| Compound | Symmetry | Case | Theory | Remark | Result | expt. |
|---|---|---|---|---|---|---|
| Zn2Sc6O | Fm-3m | - | HSEsol | - | wavenumber of the lowest-lying optical phonon at the Brillouin zone centre (negative if imaginary) -63.63 cm⁻¹ | - |
| YSc2AlN4 | R-3m | +1.6% isotropic strain within the (10-10) plane | PBEsol | without LO-TO splitting | highest optical phonon frequency at Γ 652 cm⁻¹ | - |
| ScPdIn2 | P4/mmm | - | vdW-DF3-opt1 | - | cell volume per atom 19.4 A^3/atom | - |
| Pb4SnS4Se | R3m | - | SevenNet-l3i5 (machine-learned potential) | - | wavenumber of the lowest-lying optical phonon at the Brillouin zone centre (negative if imaginary) 18.98 cm⁻¹ | - |
| Ge3C | R-3m | +1.6% biaxial strain in the (0001) plane | PBEsol | without LO-TO splitting | highest optical phonon frequency at Γ 628 cm⁻¹ | - |
| BaLa2SnO6 | R3 | - | r²SCAN+D3(BJ) | - | mean electronic dielectric constant ε∞ 4.023; directionally averaged long-wavelength refractive index 2.006; optical birefringence (extraordinary minus ordinary) -0.070 | - |
| SrZnF5 | C2/c | - | r2SCAN | - | wavenumber of the lowest-lying optical phonon at the Brillouin zone centre (negative if imaginary) 12.47 cm⁻¹ | - |
| ScRh2NiB | P4/mmm | +3% isotropic strain within the (110) plane | MACE-MPA-0 (machine-learned potential) | - | cell volume per atom 13.7 A^3/atom | - |
| BaZnO2 | Cmcm | +1% isotropic strain within the (010) plane | r2SCAN | - | longest center-to-vertex distance in the Zn coordination polyhedron 2.016 Å; out-of-plane strain ε⊥ for the (010) orientation -0.738 % | - |
| Pd2Al3Sn | Pn-3m | - | PBEsol | - | bulk modulus 117 GPa | - |
| MgCuPd2 | P4/mmm | - | r2SCAN | - | theoretical band gap Eg 0.00 eV | - |
| c-BAs | - | uniaxially strained by +3% along [001] | PBEsol+D3 | - | strain energy 8.969 meV per atom; uniaxial stress (tension positive) 6.976 GPa | - |
| NiCu2Ag2 | Cm | - | PBEsol | - | E_form 0.15 eV/atom | - |
| HgB2C8P8 | P-3m1 | - | rVV10 | - | directionally averaged hole effective mass (harmonic mean) 2.284 m_e | - |
| Mg4TeO3 | P63mc | - | PBEsol | - | cell volume per atom 15.9 A^3/atom | - |
| ordered Rb0.5Na0.5MgSb | P4mm | - | SG4 | - | single-crystal elastic constant C33 17.27 GPa; single-crystal elastic constant C44 7.62 GPa; polycrystalline Poisson's ratio ν (Hill average) 0.248; polycrystalline P-wave velocity 3.072 km s⁻¹; transverse wave speed cT in a polycrystalline solid 1.778 km s⁻¹; θD^el 186.6 K | - |
| CuPd2Al4 | Cmmm | - | r2SCAN | - | electron-phonon interaction constant lambda 0.335; electronic mean free path at T = 300 K 14.33 nm | - |
| CaGaAlSe2S2 | P21 | -0.8% isotropic strain within the (010) plane | LDA | - | theoretical minimum direct band gap 1.099 eV | - |
| RuNiGaAl | Pmmm | - | WC | - | DOS near EF (about ±0.2 eV) 0.313 states/eV per atom; mean Fermi velocity ⟨vF⟩ 5.153 10⁵ m/s | - |
| NaZn2AlTe4 | I-42m | - | HISS | - | electron effective mass 0.16 m_e | - |
| Ag2O3 | Fdd2 | - | SevenNet-l3i5+D3(BJ) (machine-learned potential) | - | cell volume per atom 12.8 A^3/atom | volume = 12.36 Å³/atom (diffraction) |
| CaHfN2 | I41/amd | - | HSE12s | - | theoretical band gap Eg 1.13 eV | - |
| Ta2HfSiC4 | P3m1 | - | HSE06 | - | cell volume per atom 13.5 A^3/atom | - |
| MgBeCd4Se2Te4 | C2 | - | r2SCAN | - | wavenumber of the lowest-lying optical phonon at the Brillouin zone centre (negative if imaginary) 35.33 cm⁻¹; mean electronic dielectric constant ε∞ 6.748; directionally averaged long-wavelength refractive index 2.598 | - |
| Ca2RhCuGa | Imm2 | pressure: 2 GPa | r2SCAN | - | lattice parameter a 4.147 Å; lattice constant b 8.882 Å; cell length c 5.411 Å; theoretical density 5.272 g cm⁻³; average distance from each atom to its closest neighbor 2.695 Å; distance from calcium to the closest atom in its first coordination shell 3.016 Å | - |
| Mn6N | P-31m | - | TM | - | cell volume per atom 9.8 A^3/atom | - |
| B2 AuMg | Pm-3m | - | r²SCAN+SOC | - | cell volume per atom 17.3 A^3/atom | volume = 17.48 Å³/atom (diffraction) |
| ordered BeTe0.75Se0.25 | Amm2 | - | PBEsol | - | cell volume per atom 21.7 A^3/atom | - |
| PdIn2 | I4/mcm | - | SevenNet-l3i5 (machine-learned potential) | - | bulk modulus 66 GPa | - |
| MgCd3Pd6Si2 | R3m | - | r²SCAN+rVV10 | - | DOS near EF (about ±0.4 eV) 0.265 states/eV per atom | - |
| ordered CsZnAs0.25P0.75 | Imm2 | - | r2SCAN | - | directionally averaged hole effective mass (harmonic mean) 0.209 m_e; maximum phonon frequency at Γ (simulation cell) 329.2 cm⁻¹; E_mix (ref. CsZnP and CsZnAs, both P63/mmc) 2.643 meV per atom | - |
| ordered Cs0.5Rb0.5GaS2 | C2 | - | r2SCAN | - | cell volume per atom 30.4 A^3/atom | - |